First-principles data

crystal & symmetry & system & method & remark & result & measured \\
\hline
Cd$_3$Se$_2$Te & I$\bar{4}$m2, tetragonal & neutral Te-on-Se antisite defect ($\mathrm{Te_{Se}}$), vs. pure elements, 30 atoms/cell & r2SCAN+D4 & - & defect formation enthalpy ΔH$_f$ 0.43 eV & - \\
Sn$_2$AuNi$_5$ & Ama2, orthorhombic & neutral Sn-on-Au antisite defect ($\mathrm{Sn_{Au}}$), vs. pure elements, 48 atoms/cell & DFT (r2SCAN) & - & defect formation enthalpy ΔH$_f$ 0.56 eV & - \\
strontium metaniobate & C2/m, monoclinic & S atom occupying an O lattice site ($\mathrm{S_{O}}$) (site 1 of 3), 1-in-18 replacement & hybrid DFT (HSE06) & - & calculated maximum gap around the Fermi energy 3.913 eV; calculated energy gap between occupied and unoccupied states 3.913 eV & undoped SrNb2O6 (P21/c): band gap 4.18 eV (powder, UV-vis diffuse reflectance absorption edge) \\
AlPtMg$_2$ & P6$_3$/mmc, hexagonal & (11$\bar{2}$0) surface, thickness t = 10.9 Å & hybrid DFT (HSE06) & doubtful: it includes the strain energy of another functional's geometry & surface formation energy 1.34 J/m² & - \\
HfBaP$_2$O$_8$ & C2/m, monoclinic & Ge atom occupying a P lattice site ($\mathrm{Ge_{P}}$), 1-in-6 replacement & r2SCAN+D3(BJ) & - & ΔE$_{sub}$ 5.43 eV & - \\
Y3Cu4Si3Ge & Imm2 & - & DFT (r2SCAN) & - & Ge–neighbour distance averaged over the 3 closest atoms 2.501 Å & - \\
Pt$_3$TeS$_2$Se$_3$ & P3m1, trigonal & neutral vacancy on the Pt sublattice ($\mathrm{V_{Pt}}$) (next to 3 Se and 3 Te), 36 atoms per supercell & HSE12s & - & N(E) within ~0.4 eV of E$_F$ 0.140 states/eV per atom & - \\
tetragonal platinum monosulfide & - & Na atom occupying a Pt lattice site ($\mathrm{Na_{Pt}}$), 1-in-16 replacement & DFT (PBEsol) & - & ΔE$_{sub}$ 0.15 eV & - \\
Co$_4$AlNiPt$_4$ & Cmmm, orthorhombic & - & DFT (PBEsol) & - & bulk modulus K 231 GPa & - \\
Rh$_4$Sc & I4/m, tetragonal & - & rev-vdW-DF2 & doubtful: it includes the strain energy of another functional's geometry & E$_f$ -0.45 eV/atom & - \\
Pt$_5$Rh$_2$Ru$_7$ & P3m1, trigonal & Fe atom occupying a Rh lattice site ($\mathrm{Fe_{Rh}}$) (next to 3 Pt, 6 Rh and 3 Ru), 25% Fe doping & DFT (r2SCAN) & - & N(E) within ~0.4 eV of E$_F$ 1.095 states/eV per atom; spin polarisation near the Fermi level -1.02 %; max. atomic spin moment m$_s$ 3.042 Bohr magnetons & - \\
Cd$_6$SSe$_5$ & P31m, trigonal & - & HLE17 & - & calculated band gap E$_g$ 1.62 eV & - \\
Ta$_2$FeBa$_3$O$_9$ & P$\bar{3}$m1, trigonal & - & DFT (PBEsol) & - & elastic constant C$_{13}$ 95.89 GPa; elastic constant C$_{33}$ 276.7 GPa; elastic constant C$_{44}$ 70.86 GPa; max. atomic spin moment m$_s$ 3.558 Bohr magnetons; ν$_{VRH}$ 0.284; longitudinal sound velocity v$_l$ (polycrystalline) 5.697 km s⁻¹ & - \\
InAu$_2$Mg$_4$ & R$\bar{3}$m, rhombohedral & neutral vacancy on the Mg sublattice ($\mathrm{V_{Mg}}$) (10-fold site), vs. pure elements, 28 atoms/cell & hybrid DFT (HSE06) & doubtful: it includes the strain energy of another functional's geometry & defect formation enthalpy ΔH$_f$ 0.54 eV & - \\
TaCa$_3$N$_3$ & Cmcm, orthorhombic & (001) surface, thickness t = 7.6 Å & N12 & doubtful: it includes the strain energy of another functional's geometry & surface formation energy 0.78 J/m² & - \\
tetragonal perovskite TiSnO$_3$ & P4mm, tetragonal & - & GW (G0W0 from HSE06) & - & calculated band gap E$_g$ 2.97 eV & TiSnO3 (R-3): band gap 1.82 eV (powder, diffuse reflectance) \\
Ga$_5$N$_3$P$_2$ & R3m, rhombohedral & neutral vacancy on the Ga sublattice ($\mathrm{V_{Ga}}$) (site 2 of 5), vs. pure elements, 30 atoms/cell & DFT (r2SCAN) & - & defect formation enthalpy ΔH$_f$ 5.11 eV & - \\
GaFe$_5$ & C2/m, monoclinic & (100) surface, thickness t = 3.4 Å & DFT (r2SCAN) & - & calculated band gap E$_g$ 0.00 eV & - \\
InGaSeTe & P63mc & - & PET-MAD-S 1.6+D3(BJ) (machine-learned potential) & - & lowest zone-center optical phonon frequency (negative if imaginary) 17.76 1/cm & - \\
diarsenic trioxide & P2$_1$, monoclinic & sheet, 2 layers thick & rVV10 & doubtful & electron affinity (EA) 2.68 eV & - \\
Bi$_4$ScSbTe$_9$ & Cm, monoclinic & sheet, 1L & rVV10 & - & cleavage energy E$_{cl}$ 0.41 J/m² & - \\
15R-carborundum & - & Zn atom occupying a Si lattice site ($\mathrm{Zn_{Si}}$) (site 3 of 5), 1-in-35 replacement & r2SCAN+D4 & - & total magnetic moment per cell 2 Bohr magnetons; max. atomic spin moment m$_s$ 0.315 Bohr magnetons & - \\
Ir$_3$Cr & Pm$\bar{3}$m, cubic & Ru atom occupying a Cr lattice site ($\mathrm{Ru_{Cr}}$), 1-in-8 replacement & DFT (LDA) & doubtful: it includes the strain energy of another functional's geometry & ΔE$_{sub}$ 0.86 eV & - \\
V2W2BC3 & Cm & - & PET-OMAD-S (machine-learned potential) & - & E$_f$ -0.04 eV/atom & - \\
ordered In$_{0.375}$Ga$_{0.625}$Se$_{0.5}$S$_{0.5}$ & P3m1, trigonal & Bi atom occupying a Se lattice site ($\mathrm{Bi_{Se}}$) (site 4 of 4), 1-in-12 replacement & r2SCAN+D3(BJ) & - & calculated energy gap between occupied and unoccupied states 0.000 eV & - \\
ZrSHBr & - & neutral Zr vacancy in a sheet, 48-atom cell & DFT (r2SCAN) & - & total magnetic moment per cell 2 Bohr magnetons; max. atomic spin moment m$_s$ 0.164 Bohr magnetons & - \\
ScNbGe & P4/nmm & - & r2SCAN+SOC & - & E$_f$ -0.73 eV/atom & - \\
Hf$_2$Ge & I4/mcm, tetragonal & Au atom occupying a Ge lattice site ($\mathrm{Au_{Ge}}$), 1-in-8 replacement & WC & - & N(E) within ~0.4 eV of E$_F$ 0.622 states/eV per atom & - \\
Zr$_6$CN$_4$O & C2, monoclinic & - & DFT (PBEsol) & - & longitudinal sound velocity v$_l$ (polycrystalline) 7.809 km s⁻¹; shear sound speed (polycrystalline) 4.502 km s⁻¹; Debye temperature from elastic constants 650.4 K & - \\
ordered AlP$_{0.25}$As$_{0.25}$Sb$_{0.5}$ & Cm, monoclinic & - & DFT (PBEsol) & - & E$_f$ -0.27 eV/atom & - \\
AgPd$_4$Ca$_2$Sb$_3$ & P$\bar{4}$m2, tetragonal & In atom occupying a Pd lattice site ($\mathrm{In_{Pd}}$) (site 1 of 3), 12.5% In doping & DFT (r2SCAN) & - & N(E) within ~0.4 eV of E$_F$ 0.396 states/eV per atom & - \\
Ga2Al5N7 & C2/m & (100) surface, 9.1 Å film & DFT (LDA) & doubtful: the cells may differ in a second way, such as a distortion that only some of them made, so their differences needn't come from the stated change & valence band maximum below the vacuum level 5.28 eV & - \\